Crystal; Symmetry; System; Theory; Remark; Calculated band gap [eV]; experimental value
wurtzite InSb; P63mc; +2% biaxial strain in the (11-20) plane; SCAN; -; 0.00; unstrained InSb (F-43m): band gap 0.16 eV
BaH2; Fm-3m; on the lattice of SrH2; r²SCAN; -; 1.15; -
ZrHf3S5Se3; Pm; -; HSE; -; 1.13; -
Au4Ge3; R-3m; -; PBE+D3; doubtful: it relaxed to a cell whose proportions differ from the given one's by over 8%; 0.00; -
phenacite-type Ge3N4; -; uniaxial strain ∥ [0001]: +1.6%; HSE06@PBE; -; 3.20; -
HfLi8O6; R-3; (0001) biaxial strain, ε = -1.5%; HSEsol; -; 7.16; -
calcite LuBO3; -; -; HSE06@PBE; -; 7.17; -
SnGeSb4Te8; -; sheet, -1% uniaxial strain along a shortest lattice vector; GLLB-SC; -; 0.94; -